Relaxed structures from a DFT study of Ni on Hf's site in HfO2 (P21/c)

They can include metastable forms and reference structures, such as a clean host or a free molecule. Learned potentials proposed many of the starting structures, and made any amorphous part.

A periodic cell (Hf23NiO48, charge +2), relaxed in DD-RSH-CAM with forces of up to 0.21 eV/Å left:
72
Lattice="5.9776 -5.1817 -5.2301 5.9776 5.1817 -5.2301 3.3847 0 10.4407" pbc="T T T"
O 8.463 0.892 -7.027
Hf 10.179 -0.193 -6.766
Hf 7.31 2.423 -6.28
O 9.019 -1.762 -5.896
O 10.854 1.262 -5.313
O 6.227 -1.219 -5.141
O 11.383 -1.223 -5.09
O 6.147 3.953 -5.116
O 7.033 -3.746 -4.706
O 8.083 1.717 -4.406
Hf 9.836 2.698 -4.173
Hf 4.682 -2.348 -4.091
Hf 9.956 -2.276 -4.119
Hf 6.895 0.2 -3.721
Hf 12.074 0.232 -3.688
O 8.594 -0.966 -3.397
O 5.35 1.303 -2.737
O 10.488 1.294 -2.721
O 5.27 -3.86 -2.64
O 5.788 -1.31 -2.51
O 10.952 -1.333 -2.508
O 5.723 3.786 -2.432
O 7.741 -4.178 -1.917
O 12.851 0.933 -1.854
O 7.664 0.868 -1.835
O 2.548 0.951 -1.842
Hf 4.206 -0.185 -1.53
Hf 9.351 -0.222 -1.536
Hf 6.368 -2.737 -1.097
Hf 6.468 2.344 -1.121
O 8.151 3.54 -0.876
O 8.156 -1.759 -0.85
O 3.044 -1.664 -0.714
O 4.874 1.286 -0.111
O 10.026 1.273 -0.133
O 5.374 -1.259 0.1
O 10.442 -1.252 0.094
O 7.21 -3.495 0.715
O 7.211 1.712 0.752
O 12.372 1.676 0.765
Hf 8.883 -2.37 1.046
Hf 8.928 2.782 1.067
Hf 6.033 0.217 1.504
Hf 11.13 0.241 1.514
Ni 0.738 -0.048 1.738
O 7.698 -0.895 1.81
O 7.756 4.263 1.836
O 2.527 -0.952 1.875
O 12.767 -0.94 1.884
O 9.6 -3.822 2.433
O 4.361 1.309 2.444
O 9.558 1.363 2.476
O 4.902 -1.347 2.7
O 9.995 -1.266 2.674
O 10.068 3.86 2.716
O 6.724 0.9 3.362
Hf 8.454 -0.173 3.702
Hf 8.513 4.907 3.683
Hf 3.495 -0.234 3.753
Hf 10.721 -2.683 3.948
Hf 5.648 -2.82 4.148
Hf 5.606 2.395 4.161
O 7.287 -1.657 4.471
O 7.253 3.517 4.454
O 9.167 -3.75 5.007
O 4.047 1.248 5.092
O 9.146 1.286 5.098
O 4.509 -1.266 5.334
O 6.359 1.691 5.986
Hf 8.051 2.822 6.316
Hf 5.173 0.22 6.743
O 6.848 -0.905 7.084

A periodic cell (Hf23NiO48, charge -4), relaxed in DD-RSH-CAM with forces of up to 0.19 eV/Å left:
72
Lattice="5.9776 -5.1817 -5.2301 5.9776 5.1817 -5.2301 3.3847 0 10.4407" pbc="T T T"
O 8.415 0.827 -7.044
Hf 10.245 -0.201 -6.794
Hf 7.314 -2.859 -6.354
Hf 7.279 2.397 -6.316
O 9.01 -1.677 -6.074
O 10.816 1.21 -5.28
O 6.111 3.801 -5.286
O 6.234 -1.277 -5.133
O 11.335 -1.301 -5.098
O 8.161 -3.494 -4.677
O 8.01 1.743 -4.424
Hf 9.716 -2.385 -4.195
Hf 9.741 2.832 -4.137
Hf 6.854 0.187 -3.734
Hf 11.983 0.229 -3.742
O 8.603 -0.845 -3.449
Ni 7.511 -4.25 -3.113
O 5.306 1.273 -2.792
O 10.392 1.338 -2.718
O 5.061 -3.752 -2.593
O 5.787 -1.296 -2.531
O 10.879 -1.314 -2.503
O 5.616 3.688 -2.448
O 2.539 0.868 -1.933
O 7.59 0.825 -1.828
O 12.696 0.842 -1.836
Hf 4.219 -0.251 -1.578
Hf 9.324 -0.222 -1.547
Hf 14.466 -0.218 -1.536
O 7.367 -4.663 -1.213
Hf 6.436 -2.858 -1.121
Hf 6.411 2.356 -1.124
O 8.219 3.288 -0.854
O 3.033 -1.736 -0.822
O 8.166 -1.736 -0.809
O 4.891 1.233 -0.175
O 9.99 1.233 -0.123
O 5.324 -1.255 0.083
O 10.453 -1.262 0.098
O 7.166 1.709 0.804
O 12.284 1.713 0.766
O 7.117 -3.339 0.933
Hf 8.884 -2.385 1.065
Hf 8.886 2.786 1.055
Hf 5.992 0.191 1.509
Hf 11.125 0.216 1.517
O 12.807 -0.866 1.751
O 7.75 -0.833 1.78
O 7.733 4.313 1.763
O 2.711 -0.875 1.854
O 9.593 -3.886 2.403
O 4.513 1.344 2.451
O 9.531 1.343 2.473
O 5.011 -1.353 2.716
O 10.004 -1.352 2.687
O 10.053 3.847 2.652
O 6.774 0.878 3.392
Hf 3.228 -0.235 3.679
Hf 8.462 -0.24 3.684
Hf 5.584 -2.81 4.112
Hf 5.571 2.372 4.1
O 7.271 -1.699 4.4
O 7.206 3.512 4.39
O 9.011 -3.815 4.91
O 9.119 1.201 5.077
O 4.017 1.269 5.061
O 4.464 -1.269 5.304
O 6.342 1.704 5.961
Hf 8.113 -2.484 6.298
Hf 8.07 2.854 6.276
Hf 5.178 0.19 6.672
O 6.868 -0.929 6.986

A periodic cell (Hf23NiO48, net moment 2 μB), relaxed in HSE06 with forces of up to 0.13 eV/Å left:
72
Lattice="5.9776 -5.1817 -5.2301 5.9776 5.1817 -5.2301 3.3847 0 10.4407" pbc="T T T"
O 8.492 0.901 -7.044
Hf 10.198 -0.216 -6.762
Hf 7.306 2.402 -6.301
O 9.012 -1.726 -5.977
O 10.86 1.266 -5.365
O 11.347 -1.252 -5.105
O 6.249 -1.246 -5.113
O 6.224 4.002 -5.066
O 8.029 -3.616 -4.41
O 8.065 1.696 -4.429
Hf 9.846 -2.345 -4.134
Hf 9.759 2.816 -4.146
Hf 6.873 0.216 -3.708
Hf 12.014 0.237 -3.707
O 8.557 -0.962 -3.401
O 5.358 -3.919 -2.764
O 5.323 1.326 -2.728
O 10.419 1.332 -2.748
O 5.792 -1.361 -2.51
O 10.916 -1.323 -2.51
O 5.797 3.831 -2.478
O 7.645 -4.29 -1.855
O 2.512 0.883 -1.77
O 7.639 0.872 -1.829
O 12.74 0.909 -1.844
Hf 4.227 -0.224 -1.532
Hf 9.347 -0.216 -1.532
Hf 14.478 -0.175 -1.508
Hf 6.441 -2.821 -1.123
Hf 6.466 2.368 -1.097
O 3.05 -1.713 -0.785
O 8.159 -1.711 -0.811
O 8.162 3.482 -0.797
O 4.871 1.267 -0.116
O 9.995 1.265 -0.127
O 5.363 -1.251 0.105
O 10.474 -1.243 0.101
O 7.211 -3.479 0.755
O 7.195 1.714 0.786
O 12.316 1.706 0.778
Hf 8.908 -2.37 1.055
Hf 8.901 2.828 1.091
Hf 6.02 0.214 1.513
Hf 11.125 0.234 1.518
Ni 0.914 0.056 1.728
O 2.59 -0.883 1.834
O 7.722 -0.885 1.813
O 12.809 -0.9 1.838
O 7.73 4.312 1.826
O 9.597 -3.843 2.432
O 4.464 1.345 2.482
O 9.562 1.347 2.487
O 4.919 -1.323 2.719
O 10.027 -1.32 2.708
O 10.046 3.865 2.737
O 6.775 0.904 3.389
Hf 3.368 -0.206 3.689
Hf 8.465 -0.2 3.697
Hf 5.586 -2.795 4.138
Hf 10.651 -2.79 4.064
Hf 5.609 2.386 4.144
O 7.263 -1.655 4.444
O 7.306 3.507 4.442
O 9.05 -3.771 4.953
O 4.035 1.269 5.077
O 9.13 1.279 5.102
O 4.492 -1.249 5.347
O 6.349 1.718 6.015
Hf 8.079 -2.422 6.286
Hf 8.074 2.853 6.312
Hf 5.181 0.212 6.732
O 6.871 -0.889 7.047

A periodic cell (Hf23NiO48, charge -1, net moment 3 μB), relaxed in HSE06 with forces of up to 0.18 eV/Å left:
72
Lattice="5.9776 -5.1817 -5.2301 5.9776 5.1817 -5.2301 3.3847 0 10.4407" pbc="T T T"
O 8.489 0.895 -7.044
Hf 10.216 -0.227 -6.767
Hf 7.295 -2.848 -6.298
Hf 7.297 2.403 -6.306
O 9 -1.72 -6.007
O 10.854 1.259 -5.369
O 11.312 -1.271 -5.104
O 6.213 -1.233 -5.108
O 6.227 3.998 -5.093
O 8 -3.52 -4.431
O 8.05 1.711 -4.434
Hf 9.699 -2.414 -4.144
Hf 9.742 2.833 -4.141
Hf 6.866 0.225 -3.707
Hf 11.973 0.206 -3.713
O 8.568 -0.886 -3.405
O 5.356 -3.91 -2.76
O 10.407 1.337 -2.751
O 5.309 1.326 -2.74
O 5.788 -1.353 -2.498
O 10.887 -1.333 -2.494
O 5.778 3.826 -2.478
O 7.651 -4.276 -1.861
O 2.52 0.875 -1.837
O 7.62 0.883 -1.821
O 12.722 0.889 -1.844
Hf 4.222 -0.224 -1.536
Hf 9.331 -0.217 -1.531
Hf 14.466 -0.19 -1.519
Hf 6.441 -2.833 -1.123
Hf 6.43 2.383 -1.095
O 3.046 -1.714 -0.797
O 8.149 -1.711 -0.801
O 8.145 3.483 -0.791
O 4.872 1.255 -0.128
O 9.983 1.258 -0.127
O 5.352 -1.257 0.114
O 10.462 -1.255 0.116
O 7.2 -3.499 0.762
O 7.192 1.707 0.788
O 12.3 1.703 0.781
Hf 8.901 -2.38 1.074
Hf 8.896 2.823 1.086
Hf 6.007 0.22 1.509
Hf 11.112 0.22 1.528
Ni 0.964 0.195 1.637
O 2.579 -0.876 1.829
O 7.709 -0.895 1.815
O 12.806 -0.893 1.823
O 7.706 4.295 1.819
O 9.576 -3.862 2.449
O 4.451 1.326 2.482
O 9.551 1.339 2.487
O 4.91 -1.333 2.722
O 10.019 -1.339 2.729
O 10.036 3.854 2.72
O 6.766 0.893 3.389
Hf 3.347 -0.213 3.677
Hf 8.468 -0.219 3.699
Hf 5.572 -2.807 4.135
Hf 5.592 2.381 4.134
O 7.261 -1.685 4.431
O 7.295 3.496 4.433
O 9.027 -3.82 4.986
O 4.023 1.264 5.084
O 9.124 1.283 5.092
O 4.488 -1.26 5.342
O 6.351 1.72 6
Hf 8.078 -2.428 6.295
Hf 8.086 2.869 6.309
Hf 5.18 0.22 6.722
O 6.869 -0.899 7.03

A periodic cell (Hf23NiO48, charge +2), relaxed in DD-RSH-CAM with forces of up to 0.27 eV/Å left:
72
Lattice="5.9776 -5.1817 -5.2301 5.9776 5.1817 -5.2301 3.3847 0 10.4407" pbc="T T T"
O 8.505 0.895 -7.055
Hf 10.196 -0.197 -6.743
Hf 7.34 2.373 -6.311
O 9.033 -1.756 -5.897
O 10.854 1.301 -5.377
O 6.242 -1.224 -5.145
O 11.376 -1.212 -5.095
O 6.136 4.099 -4.92
O 7.132 -3.862 -4.594
O 8.076 1.683 -4.449
Hf 9.732 2.826 -4.165
Hf 9.964 -2.276 -4.103
Hf 6.903 0.201 -3.716
Hf 12.053 0.27 -3.698
O 8.586 -0.977 -3.392
O 5.304 -4.029 -2.825
O 5.352 1.329 -2.722
O 10.472 1.347 -2.75
O 5.757 -1.373 -2.52
O 10.959 -1.298 -2.508
O 5.874 3.855 -2.436
O 7.546 -4.332 -1.994
O 12.827 0.957 -1.852
O 7.665 0.868 -1.846
O 2.544 0.952 -1.841
Hf 4.207 -0.191 -1.529
Hf 9.36 -0.216 -1.537
Hf 14.461 -0.234 -1.529
Hf 6.434 -2.799 -1.134
Hf 6.512 2.334 -1.08
O 3.03 -1.683 -0.778
O 8.151 -1.72 -0.827
O 8.163 3.491 -0.773
O 4.874 1.292 -0.103
O 10.027 1.265 -0.134
O 10.465 -1.254 0.086
O 5.349 -1.248 0.098
O 7.24 -3.518 0.679
O 12.371 1.671 0.744
O 7.211 1.693 0.781
Hf 8.892 -2.369 1.032
Hf 8.917 2.809 1.091
Hf 6.011 0.203 1.513
Hf 11.149 0.226 1.494
O 2.459 -0.858 1.815
O 7.691 -0.916 1.828
Ni 0.79 -0.043 1.836
O 12.786 -0.978 1.917
O 7.742 4.29 1.861
O 9.584 -3.82 2.452
O 9.592 1.337 2.474
O 4.424 1.364 2.469
O 4.828 -1.3 2.704
O 10.028 -1.284 2.666
O 10.037 3.863 2.781
O 6.752 0.886 3.377
Hf 3.322 -0.202 3.675
Hf 8.46 -0.179 3.683
Hf 10.741 -2.682 3.948
Hf 5.589 -2.783 4.138
Hf 5.599 2.373 4.144
O 7.301 -1.682 4.458
O 7.314 3.482 4.451
O 9.302 -3.769 5.065
O 4.013 1.253 5.066
O 9.143 1.31 5.094
O 4.5 -1.265 5.352
O 6.334 1.696 5.984
Hf 8.038 -2.343 6.31
Hf 8.045 2.813 6.325
Hf 5.153 0.219 6.73
O 6.847 -0.888 7.059

A periodic cell (Hf23NiO48, charge +2, net moment 4 μB), relaxed in DD-RSH-CAM with forces of up to 0.12 eV/Å left:
72
Lattice="5.9776 -5.1817 -5.2301 5.9776 5.1817 -5.2301 3.3847 0 10.4407" pbc="T T T"
O 8.481 0.908 -7.038
Hf 10.168 -0.199 -6.748
Hf 7.329 2.401 -6.288
O 9.018 -1.751 -5.885
O 10.878 1.283 -5.358
O 6.227 -1.21 -5.143
O 11.375 -1.22 -5.087
O 6.13 4.061 -5.006
O 7.041 -3.797 -4.676
O 8.11 1.688 -4.431
Hf 9.859 2.715 -4.193
Hf 9.961 -2.278 -4.103
Hf 6.905 0.202 -3.718
Hf 12.085 0.243 -3.693
O 8.592 -0.977 -3.384
O 5.253 -3.941 -2.746
O 5.354 1.305 -2.736
O 10.504 1.312 -2.741
O 5.786 -1.351 -2.517
O 10.959 -1.319 -2.505
O 5.756 3.806 -2.429
O 7.653 -4.269 -1.995
O 12.843 0.95 -1.851
O 7.669 0.875 -1.848
O 2.557 0.957 -1.838
Hf 4.227 -0.194 -1.528
Hf 9.359 -0.217 -1.532
Hf 6.476 -2.817 -1.163
Hf 6.482 2.328 -1.1
O 8.16 -1.703 -0.811
O 8.157 3.501 -0.85
O 3.03 -1.644 -0.709
O 4.869 1.283 -0.105
O 10.025 1.276 -0.143
O 5.379 -1.258 0.094
O 10.468 -1.248 0.094
O 7.247 -3.517 0.689
O 7.212 1.7 0.761
O 12.358 1.685 0.75
Hf 8.893 -2.357 1.047
Hf 8.925 2.791 1.069
Hf 6.027 0.203 1.506
Hf 11.137 0.239 1.498
O 2.433 -0.987 1.839
O 7.688 -0.918 1.841
Ni 0.717 -0.014 1.837
O 7.758 4.27 1.845
O 12.765 -0.958 1.901
O 9.6 -3.823 2.44
O 4.407 1.33 2.451
O 9.576 1.351 2.468
O 4.83 -1.314 2.692
O 10.015 -1.273 2.674
O 10.055 3.86 2.761
O 6.745 0.895 3.367
Hf 3.38 -0.163 3.74
Hf 8.46 -0.174 3.695
Hf 8.498 4.927 3.703
Hf 10.728 -2.69 3.949
Hf 5.613 -2.788 4.14
Hf 5.609 2.381 4.147
O 7.286 3.49 4.448
O 7.28 -1.653 4.474
O 9.198 -3.743 5.009
O 4.033 1.268 5.085
O 9.156 1.317 5.096
O 4.49 -1.25 5.344
O 6.351 1.684 5.983
Hf 8.048 -2.343 6.336
Hf 8.039 2.816 6.32
Hf 5.166 0.219 6.747
O 6.841 -0.91 7.092

A periodic cell (Hf23NiO48, charge +1, net moment 1 μB), relaxed in DD-RSH-CAM with forces of up to 0.32 eV/Å left:
72
Lattice="5.9776 -5.1817 -5.2301 5.9776 5.1817 -5.2301 3.3847 0 10.4407" pbc="T T T"
O 8.473 0.873 -7.035
Hf 10.194 -0.191 -6.756
Hf 7.306 2.404 -6.295
O 9.017 -1.772 -5.895
O 10.85 1.263 -5.31
O 6.234 -1.233 -5.136
O 11.369 -1.223 -5.079
O 6.157 3.922 -5.131
O 7.038 -3.77 -4.714
O 8.063 1.7 -4.433
Hf 4.691 -2.356 -4.085
Hf 9.951 -2.276 -4.105
Hf 9.74 2.817 -4.129
Hf 6.891 0.204 -3.724
Hf 12.036 0.264 -3.684
O 8.585 -0.969 -3.391
O 5.343 1.298 -2.741
O 10.466 1.335 -2.711
O 5.3 -3.879 -2.637
O 5.775 -1.316 -2.504
O 10.938 -1.302 -2.498
O 5.733 3.78 -2.43
O 7.774 -4.064 -1.986
O 2.54 0.942 -1.851
O 12.842 0.948 -1.854
O 7.666 0.888 -1.845
Hf 4.197 -0.188 -1.534
Hf 9.347 -0.214 -1.531
Hf 6.351 -2.752 -1.09
Hf 6.47 2.35 -1.108
O 3.042 -1.695 -0.772
O 8.14 -1.737 -0.834
O 8.123 3.549 -0.778
O 4.865 1.291 -0.112
O 10.028 1.266 -0.12
O 10.442 -1.255 0.093
O 5.349 -1.244 0.105
O 7.219 -3.511 0.704
O 7.213 1.692 0.757
O 12.381 1.668 0.774
Hf 8.887 -2.378 1.034
Hf 8.91 2.803 1.072
Hf 6.034 0.214 1.513
Hf 11.136 0.233 1.518
Ni 0.864 -0.107 1.727
O 7.702 -0.91 1.816
O 12.771 -0.953 1.888
O 2.638 -0.896 1.879
O 7.717 4.257 1.86
O 9.597 -3.829 2.425
O 4.451 1.359 2.463
O 9.569 1.355 2.482
O 4.966 -1.328 2.734
O 10.003 -1.278 2.673
O 10.052 3.861 2.704
O 6.764 0.906 3.369
Hf 3.432 -0.268 3.675
Hf 8.459 -0.186 3.7
Hf 8.492 4.9 3.68
Hf 10.726 -2.701 3.944
Hf 5.592 2.376 4.149
Hf 5.638 -2.81 4.158
O 7.298 -1.667 4.482
O 7.243 3.521 4.463
O 9.164 -3.776 5.018
O 4.028 1.24 5.064
O 9.132 1.271 5.097
O 4.5 -1.277 5.326
O 6.346 1.687 5.982
Hf 8.047 2.817 6.316
Hf 5.16 0.213 6.717
O 6.845 -0.905 7.067

A periodic cell (Hf23NiO48), relaxed in DD-RSH-CAM:
72
Lattice="5.9776 -5.1817 -5.2301 5.9776 5.1817 -5.2301 3.3847 0 10.4407" pbc="T T T"
O 8.52 0.905 -7.041
Hf 10.2 -0.234 -6.74
Hf 7.269 -2.856 -6.305
Hf 7.329 2.41 -6.313
O 8.985 -1.749 -5.96
O 10.853 1.275 -5.392
O 11.295 -1.28 -5.12
O 6.207 -1.201 -5.107
O 6.236 4.127 -5.013
O 8.056 1.725 -4.432
O 7.907 -3.629 -4.337
Hf 9.746 2.818 -4.152
Hf 9.685 -2.443 -4.12
Hf 6.876 0.235 -3.699
Hf 11.99 0.196 -3.725
O 8.561 -0.901 -3.402
O 5.453 -3.947 -2.835
O 10.415 1.323 -2.769
O 5.34 1.4 -2.719
O 5.774 -1.344 -2.5
O 10.88 -1.349 -2.51
O 5.938 3.944 -2.493
O 7.614 -4.36 -1.877
O 12.719 0.9 -1.88
O 2.524 0.888 -1.83
O 7.63 0.873 -1.817
Hf 4.218 -0.206 -1.534
Hf 9.342 -0.217 -1.538
Hf 14.469 -0.15 -1.524
Hf 6.439 -2.798 -1.127
Hf 6.476 2.383 -1.067
O 3.056 -1.697 -0.778
O 8.167 -1.743 -0.824
O 8.176 3.478 -0.773
O 4.887 1.251 -0.109
O 10.01 1.256 -0.131
O 5.367 -1.273 0.109
O 10.466 -1.257 0.116
O 7.218 -3.526 0.711
O 7.214 1.698 0.776
O 12.322 1.684 0.77
Hf 8.907 -2.391 1.065
Hf 8.914 2.819 1.102
Hf 6.025 0.216 1.508
Hf 11.136 0.208 1.527
O 7.714 -0.911 1.818
Ni 1.005 0.12 1.837
O 7.71 4.285 1.828
O 12.841 -0.916 1.88
O 2.548 -0.847 1.854
O 9.605 -3.87 2.413
O 4.455 1.306 2.489
O 9.593 1.325 2.482
O 4.878 -1.339 2.714
O 10.021 -1.346 2.732
O 10.031 3.853 2.747
O 6.787 0.916 3.362
Hf 3.4 -0.229 3.711
Hf 8.474 -0.209 3.696
Hf 5.592 -2.813 4.139
Hf 5.623 2.391 4.134
O 7.229 -1.634 4.448
O 7.32 3.524 4.45
O 8.957 -3.712 4.871
O 4.055 1.265 5.066
O 9.15 1.327 5.088
O 4.494 -1.257 5.352
O 6.381 1.726 5.986
Hf 8.083 -2.417 6.261
Hf 8.112 2.894 6.289
Hf 5.212 0.23 6.722
O 6.877 -0.893 7.049

A periodic cell (Hf23NiO48, net moment 4 μB), relaxed in DD-RSH-CAM with forces of up to 0.16 eV/Å left:
72
Lattice="5.9776 -5.1817 -5.2301 5.9776 5.1817 -5.2301 3.3847 0 10.4407" pbc="T T T"
O 8.497 0.911 -7.058
Hf 10.191 -0.21 -6.762
Hf 7.312 2.409 -6.299
O 9.004 -1.72 -5.963
O 10.873 1.267 -5.374
O 11.338 -1.251 -5.099
O 6.242 -1.244 -5.113
O 6.212 4.013 -5.049
O 8.015 -3.637 -4.405
O 8.071 1.688 -4.442
Hf 9.853 -2.338 -4.132
Hf 9.754 2.819 -4.145
Hf 6.881 0.212 -3.711
Hf 12.02 0.241 -3.707
O 8.556 -0.968 -3.389
O 5.367 -3.931 -2.785
O 10.427 1.33 -2.754
O 5.336 1.323 -2.734
O 5.784 -1.362 -2.508
O 10.908 -1.322 -2.509
O 5.793 3.835 -2.468
O 7.64 -4.301 -1.863
O 12.748 0.92 -1.858
O 2.517 0.895 -1.782
O 7.645 0.88 -1.84
Hf 4.223 -0.223 -1.533
Hf 9.344 -0.214 -1.532
Hf 14.476 -0.17 -1.504
Hf 6.448 -2.827 -1.129
Hf 6.468 2.363 -1.094
O 3.045 -1.703 -0.775
O 8.153 -1.703 -0.802
O 8.154 3.486 -0.781
O 4.875 1.269 -0.118
O 10.006 1.268 -0.133
O 5.354 -1.254 0.107
O 10.465 -1.244 0.102
O 7.214 -3.482 0.747
O 7.2 1.704 0.775
O 12.325 1.694 0.761
Hf 8.901 -2.369 1.049
Hf 8.899 2.825 1.093
Hf 6.02 0.21 1.514
Hf 11.129 0.235 1.515
O 2.581 -0.9 1.845
O 7.718 -0.89 1.825
Ni 0.92 0.032 1.778
O 7.725 4.303 1.839
O 12.803 -0.911 1.853
O 9.608 -3.841 2.42
O 4.469 1.343 2.477
O 9.572 1.347 2.482
O 4.914 -1.322 2.725
O 10.016 -1.317 2.707
O 10.035 3.868 2.745
O 6.781 0.916 3.375
Hf 3.363 -0.208 3.69
Hf 8.46 -0.194 3.698
Hf 10.647 -2.78 4.046
Hf 5.591 -2.792 4.135
Hf 5.613 2.387 4.145
O 7.257 -1.645 4.456
O 7.298 3.521 4.455
O 9.059 -3.757 4.934
O 4.046 1.27 5.073
O 9.14 1.287 5.096
O 4.482 -1.25 5.352
O 6.359 1.707 6.003
Hf 8.079 -2.425 6.282
Hf 8.072 2.852 6.31
Hf 5.186 0.21 6.733
O 6.867 -0.9 7.061

A periodic cell (Hf23NiO48, charge -1, net moment 1 μB), relaxed in DD-RSH-CAM with forces of up to 0.29 eV/Å left:
72
Lattice="5.9776 -5.1817 -5.2301 5.9776 5.1817 -5.2301 3.3847 0 10.4407" pbc="T T T"
O 8.472 0.893 -7.049
Hf 10.198 -0.201 -6.769
Hf 7.284 -2.836 -6.267
Hf 7.29 2.416 -6.311
O 8.995 -1.706 -5.992
O 10.853 1.258 -5.34
O 6.194 3.946 -5.152
O 11.307 -1.268 -5.109
O 6.208 -1.234 -5.097
O 7.996 -3.486 -4.381
O 8.04 1.722 -4.449
Hf 9.682 -2.408 -4.141
Hf 9.733 2.809 -4.134
Hf 6.859 0.237 -3.709
Hf 11.973 0.188 -3.724
O 8.566 -0.864 -3.399
O 5.31 -3.814 -2.679
O 5.311 1.348 -2.744
O 10.422 1.327 -2.743
O 5.784 -1.283 -2.496
O 10.868 -1.334 -2.495
O 5.755 3.838 -2.478
O 12.757 0.923 -1.908
O 7.697 -4.253 -1.78
O 2.511 0.897 -1.838
O 7.635 0.931 -1.844
Hf 4.196 -0.197 -1.542
Hf 9.314 -0.208 -1.536
Hf 14.471 -0.187 -1.53
Hf 6.349 -2.736 -1.099
Hf 6.429 2.401 -1.099
O 3.046 -1.703 -0.786
O 8.11 -1.681 -0.797
O 8.129 3.546 -0.766
O 4.888 1.258 -0.131
O 10.001 1.257 -0.132
O 5.351 -1.268 0.113
O 10.434 -1.268 0.121
O 7.245 -3.588 0.639
O 7.216 1.69 0.757
O 12.316 1.678 0.769
Hf 8.9 -2.394 1.054
Hf 8.896 2.82 1.08
Hf 6.033 0.227 1.506
Hf 11.111 0.214 1.534
Ni 0.96 0.072 1.655
O 7.701 -0.933 1.821
O 12.801 -0.89 1.836
O 7.687 4.254 1.848
O 2.678 -0.918 1.888
O 9.582 -3.869 2.421
O 4.466 1.309 2.481
O 9.551 1.34 2.479
O 4.994 -1.351 2.736
O 10.007 -1.343 2.738
O 10.035 3.86 2.693
O 6.786 0.917 3.358
Hf 3.471 -0.278 3.682
Hf 8.468 -0.225 3.702
Hf 5.619 -2.831 4.141
Hf 5.602 2.391 4.127
O 7.252 -1.655 4.458
O 7.246 3.546 4.453
O 9 -3.794 4.95
O 4.063 1.25 5.074
O 9.127 1.272 5.086
O 4.494 -1.271 5.327
O 6.367 1.71 5.983
Hf 8.079 -2.432 6.307
Hf 8.067 2.873 6.296
Hf 5.183 0.225 6.72
O 6.856 -0.903 7.05
